Computed values

formula  symmetry  system  theory  V/N [A^3/atom]  expt.
strontium fluorochloride  F-43m  -  PET-OMAD-S (machine-learned potential)  22.3  SrClF (P4/nmm): volume 19.74 Å³/atom (diffraction)
Ga2Y  P6/mmm  -2.25% (11-20) biaxial strain  PET-OMAD-S (machine-learned potential)  19.5  unstrained Ga2Y (P6/mmm): volume 21.05 Å³/atom (diffraction)
rock-salt ScSb  Fm-3m  at 6 GPa  GGA-PBEsol  22.7  ScSb (Fm-3m) at ambient pressure: volume 25.05 Å³/atom (diffraction)
Li2CuSb  P63/mmc  -  GGA-PBEsol  17.6  -
Hg3Sr2Ba  P-3m1  -  GGA-PBEsol  31.5  -
HfWTiC  P-6m2  -  r²SCAN  15.1  -
Nb2Ta  Fd-3m  -  WC  18.2  -
rutile tin dioxide  P4_2/mnm  -3% (001) biaxial strain  LDA  11.3  unstrained SnO2 (P42/mnm): volume 11.92 Å³/atom (diffraction)
Al2RuTi  F-43m  -  r²SCAN+SOC  14.3  -
ScY2AlN4  Cmmm  -  PET-OMAD-S (machine-learned potential)  12.4  -
AlB2-type yttrium diboride  P6/mmm  external pressure of 12 GPa  GGA-PBEsol  11.1  YB2 (P6/mmm) at ambient pressure: volume 12.12 Å³/atom (diffraction)
ScInN2  P-4m2  +2.4% uniaxial strain along [001]  GGA-PBEsol  14.8  -
BeMgSe2  P3m1  -  MS2  21.5  -
phi-In2Ag  I4/mcm  -  GGA-PBEsol  21.8  volume 22.17 Å³/atom (diffraction)
LaMg2  Fd-3m  -  r²SCAN  28.2  volume 28.27 Å³/atom (diffraction)
defect chalcopyrite cadmium gallium telluride  I-4  -  PET-OMAD-S (machine-learned potential)  31.3  volume 31.32 Å³/atom (diffraction)
zinc-blende ZnS  -  -  SevenNet-0 (machine-learned potential)  20.2  volume 19.78 Å³/atom (diffraction)
rock-salt lanthanum phosphide  Fm-3m  -  PBE+rVV10L  27.4  volume 27.18 Å³/atom (diffraction)
greenockite (cadmium sulfide)  -  -  PET-OMat-S (machine-learned potential)  26.2  volume 25.12 Å³/atom (diffraction)
wurtzite AlN  P63mc  at 4.5 GPa  r²SCAN  10.2  AlN (P63mc) at ambient pressure: volume 10.43 Å³/atom (diffraction)
bcc niobium  -  external pressure of 15 GPa  PET-OMat-S (machine-learned potential)  17.0  Nb (Im-3m) at ambient pressure: volume 17.98 Å³/atom (diffraction)
NbZr2B6  R-3m  -  GGA-PBE  9.9  -
LaPbTe2  P4/mmm  -  PET-OMAD-S (machine-learned potential)  33.3  -
cubic zirconium carbide  -  -  PET-OMAD-S (machine-learned potential)  12.7  volume 12.98 Å³/atom (298 K, diffraction)
K  Im-3m  +1% uniaxial strain along [110]  r²SCAN  76.3  unstrained K (Im-3m): volume 75.62 Å³/atom (diffraction)
hcp hafnium  P6_3/mmc  -  GGA-PBE  22.8  volume 22.35 Å³/atom (diffraction)
W2TiTa  P4/mmm  -  GGA-PBEsol  16.1  -
TiAl2Ru3  P4/mmm  -  r²SCAN+SOC  13.7  -
HfSiC2  P3m1  -  GGA-PBEsol  13.0  -
Al2PAs  R-3m  -  GFN1-xTB (tight binding)  16.8  -
GaBP2  P-4m2  +2% biaxial strain in the (001) plane  GGA-PBEsol  15.9  -
Cu3Au-type Au3Li  -  -  SCAN  16.1  volume 15.68 Å³/atom (diffraction)